First-principles data

Within HSE06, a neutral Sr-on-Rh antisite (Sr_{Rh}) in Ga2NiRhSr (I-4m2) (25-site supercell, all Δμ = 0 relative to the elemental phases) (remark: doubtful: it includes the strain energy of another functional's geometry) is found to have a formation energy of 4.59 eV.

Within r2SCAN+D3(BJ), titanium(II) sulfide (P-6m2) is found to have a density of states within about 0.4 eV of the Fermi energy of 0.257 states/eV per atom.

Within HSE12s, the (111) surface of Tl2PtCl6 (Fm-3m) (5.6 Å film) is found to have a calculated direct band gap of 3.347 eV.

The (010) surface of MgHg2SSe2 (Cmc21) (7.3 Å film) was studied in HSE06, where its calculated bandgap equals 2.04 eV.

O12Ru2Y5 (C2/m) was studied in HSE06 (remark: doubtful: differences from other cells or methods may come from unequal k-meshes, smearings or other settings), where its maximum site-projected spin moment equals 1.399 μ_B.

Hf2LiN3 (C2/m) was studied in PBEsol (remark: doubtful: it relaxed to a cell whose proportions differ from the given one's by over 8%), where its volume per atom equals 11.4 Å^3/atom.

A Ni-on-Fe substitution (Ni_{Fe}) (next to 6 Al and 2 Ga) in ordered FeGa0.25Al0.75 (Pmmm) (substituted fraction x = 1/16) was studied in vdW-DF2 (remark: doubtful: it includes the strain energy of another functional's geometry), where its substitutional energy equals -0.68 eV.

Within HISS, the (100) surface of Mg3Hg2Se5 (I-4m2) (6.4 Å film) (remark: doubtful: it includes the strain energy of another functional's geometry) is found to have a specific surface energy of 0.41 J/m2.

Within r2SCAN, the (11-20) surface plane of BaCuSi (P-6m2) (t_film = 12.3 Å) is found to have a density of states within about 0.2 eV of the Fermi energy of 0.829 states/eV per atom.

The (1 1 0) surface plane of Mg3Sr4Zn2 (C2/m) (t_film = 17.0 Å) was studied in SG4, where its WF equals 2.52 eV.

A Cd-on-Ti substitution (Cd_{Ti}) in O4Sn2Ti (P4_2/mbc) (substituted fraction x = 1/4) was studied in DD-r2SCANH, where its calculated largest gap near E_F equals 1.456 eV and its maximum site-projected spin moment equals 0.000 μ_B. In the lab, undoped O4Sn2Ti (P42/mbc) shows a band gap of 1.5 eV (powder, surface photovoltage spectroscopy).

Within HSE06, N4VW3 (Pmm2) is found to have a density of states within about 0.4 eV of the Fermi energy of 0.405 states/eV per atom.